Simulation summary

Calculations on ferroelectric LiNbO3 [R3c] with PET-OMAD-S (machine-learned potential) yield a volume of 11 Å³/atom. When it is measured, the volume is 10.62 Å³/atom (diffraction).